First-principles data

orthorhombic CsLaZr2O6 (space group Amm2), -2% uniaxial strain parallel to [010]
functional: DFT-PBE
calculated smallest direct gap: 3.418 eV

cubic Mg3Y2As4 (space group P-43m), +1.5% (001) biaxial strain
functional: HSE06@PBE
calculated VBM–CBM gap: 1.9 eV

cubic Cu (space group Fm-3m), +2.4% uniaxial strain parallel to [111]
functional: DFT-PBEsol
calculated VBM–CBM gap: 0.0 eV
experiment: unstrained Cu (Fm-3m): band gap = 0 eV (a metal, no gap)

rhombohedral ordered Al0.6Ga0.4P0.6Sb0.4 (space group R3m)
functional: DFT-r2SCAN
average volume per atom: 24 Å³/atom

gamma-Ni, FM ordering
functional: DFT-r2SCAN
average volume per atom: 11 Å³/atom
experiment: Ni (Fm-3m): volume = 10.94 Å³/atom (293 K, diffraction)

hexagonal close-packed Sr
functional: DFT-PBE
mean density of states in a window of roughly ±0.2 eV centred on EF: 1.374 states/eV per atom
Fermi-surface average of vF: 2.497 10⁵ m/s

triclinic ordered GeS0.25Se0.75 (space group P-1)
functional: DFT-PBE
remark: doubtful: it includes the strain energy of another functional's geometry
energy relative to the Pm ordering: -0.783 meV per atom

cubic Cu4OS (space group P-43m), +1% uniaxial strain parallel to [111]
functional: DFT-PBEsol
unit-cell edge length a: 4.540 Å
D_calc: 5.363 g/cm^3
nearest-neighbor distance averaged over all atoms: 1.880 Å
shortest center-to-vertex distance in the S coordination polyhedron: 2.096 Å
distance from S to its farthest first-shell neighbor: 2.096 Å
average lateral strain: -0.513 %

trigonal Sn2CdSeTe2 (space group P3m1), constrained to the Sn2GeSeTe2 lattice
functional: DFT-PBEsol
shear modulus (VRH average): 21.03 GPa
Hill Young's modulus EH: 55.87 GPa
C11: 83.62 GPa
C12: 36.17 GPa
C13: 44.05 GPa
C33: 72.52 GPa

B20 MnSi, under uniaxial strain of +2.4% in the [110] direction, other dimensions fixed
functional: DFT-PBEsol
nearest-neighbor distance averaged over all atoms: 2.275 Å
shortest center-to-vertex distance in the Si coordination polyhedron: 2.262 Å
distance from Si to its farthest first-shell neighbor: 2.828 Å

cubic MoZn3 (space group Pm-3m)
functional: DFT-r2SCAN
bulk modulus B: 154 GPa

cubic SrRuO3 (space group Pm-3m), at a pressure of 7.5 GPa
functional: DFT-PBEsol
average volume per atom: 12 Å³/atom
experiment: SrRuO3 (Pnma) at ambient pressure: volume = 12.08 Å³/atom (diffraction)

orthorhombic ordered In0.5Al0.5P0.5As0.5 (space group Pmm2), [100]–[010] shear strain: +3.6%
functional: DFT-PBEsol
effective mass of electrons: 0.10 m_e

Sb2Al2P3As (space group Amm2)
functional: DFT-PBE
mean density of states in a window of roughly ±0.2 eV centred on EF: 0.374 states/eV per atom

tetragonal CuMnVF6 (space group P4_2nm)
functional: DFT-r2SCAN
average volume per atom: 12 Å³/atom

trigonal GeSi14C (space group P3m1)
functional: PET-OMat-S (machine-learned potential)
heat of formation: 0.1 eV/atom

tetragonal YInAlN3 (space group P4mm)
functional: PET-OMat-S (machine-learned potential)
remark: without LO-TO splitting
highest Γ-point phonon frequency: 767 1/cm

orthorhombic DyY2MnC7 (space group Cmcm)
functional: DFT-PBE
average volume per atom: 12 Å³/atom

monoclinic ZrWMo2Se2Te6 (space group Pm), at a pressure of 4 GPa
functional: rev-vdW-DF2
distance from W to its farthest first-shell neighbor: 2.812 Å
ΔV/V0: -8.080 %

trigonal ordered Ge0.75Si1.25C (space group P3m1), at a pressure of 1.5 GPa
functional: rSCAN
calculated VBM–CBM gap: 0.0 eV

tetragonal InTe (space group I4/mcm)
functional: LAK
heat of formation: -0.4 eV/atom
experiment: formation enthalpy = -17.2 kcal/mol (298 K)

half-Heusler TiCoSb, -2.4% uniaxial strain parallel to [110]
functional: DFT-r2SCAN
total (electronic + ionic) dielectric constant: 29

orthorhombic VMo2NbO8 (space group Pmmm), at a pressure of 6 GPa
functional: DFT-r2SCAN
remark: doubtful
mean density of states in a window of roughly ±0.4 eV centred on EF: 0.566 states/eV per atom

Hf2S3Se, sheet
functional: DFT-PBEsol
calculated smallest direct gap: 0.814 eV